We ran DFT-PBEsol on the (100) surface of CoFe in Cmmm (6.9 Å film) and found that its average DOS within approximately ±0.2 eV of the Fermi level is 1.058 states/eV per atom, its spin polarization P close to the Fermi level is -78.24 % and its largest local spin magnetic moment μ<sub>spin</sub> is 2.932 Bohr magnetons.

We ran DFT-r2SCAN on a wurtzite AlP(10-10) slab in #186 (13.4 Å thin film) and found that its surface energy γ is 0.93 J m⁻².

We ran DFT-PBEsol on the Sb<sub>S</sub> defect (next to 2 Sn and 1 Zr) in ZrSn<sub>3</sub>S<sub>8</sub> in #166 (x_Sb = 12.5%) and found that its average of the 3 shortest interatomic distances from the doping site is 2.523 Å and its atomic volume change ΔΩ/Ω<sub>0</sub> is 10.34 %.

We ran DFT-r2SCAN on the point defect In(Cd) (site 2 of 2) in Cd2SeSO8 in Pm (on 1 of 4 sublattice sites) and found that its theoretical max. energy gap near E<sub>F</sub> is 2.447 eV and its theoretical energy gap between occupied and unoccupied states is 0.000 eV.

We ran DFT-PBEsol on ordered K<sub>0.5</sub>Rb<sub>0.5</sub>YCdAs<sub>2</sub> in #8 and found that its formation energy is -0.70 eV/atom.

We ran SevenNet-0 (machine-learned potential) on FeCoNi in #156 and found that its incompressibility is 132 GPa. In the lab, FeCoNi (alloy, Fm-3m) shows a bulk modulus of 177 GPa (from single-crystal sound velocities).

When Cu3Sn in P63/mmc is calculated with LDA+SOC, the average DOS within approximately ±0.2 eV of the Fermi level is 0.256 states/eV per atom.

We ran PET-OMAD-S+D3(BJ) (machine-learned potential) on a TaVO<sub>5</sub>(001) slab in #11 (12.4 Å thin film) and found that its surface energy γ is 0.93 J m⁻².

We ran DFT-HSE06 on the Sb<sub>Te</sub> defect (next to 3 Sc) in Sc<sub>2</sub>Ge<sub>2</sub>Te<sub>5</sub> in #164 (substituted fraction x = 1/20) (remark: doubtful) and found that its net spin magnetisation per cell is 0.500 Bohr magnetons and its largest local spin magnetic moment μ<sub>spin</sub> is 0.123 Bohr magnetons.

We ran DFT-PBEsol on a t-ZrO<sub>2</sub>(100) slab (5.4 Å thin film) and found that its theoretical band gap is 2.59 eV. As measured, bulk ZrO2 (tetragonal, P42/nmc) has a band gap of 5.8 eV.

We ran PBE+D3(BJ) on ordered ZnSi<sub>0.25</sub>Ge<sub>0.75</sub>N<sub>2</sub> in #1 and found that its harmonic mean of the directional hole effective masses is 1.181 m_e.

When the neutral Ga<sub>As</sub> defect in ordered Ga<sub>0.4</sub>Al<sub>0.6</sub>P<sub>0.6</sub>As<sub>0.4</sub> in #44 (calculated in a cell of 30 atoms) is calculated with MS2 (remark: doubtful: the moment doesn't fit the electron count, so bands are partly filled on this k-mesh), the net spin magnetisation per cell is 1.667 Bohr magnetons and the largest local spin magnetic moment μ<sub>spin</sub> is 0.214 Bohr magnetons.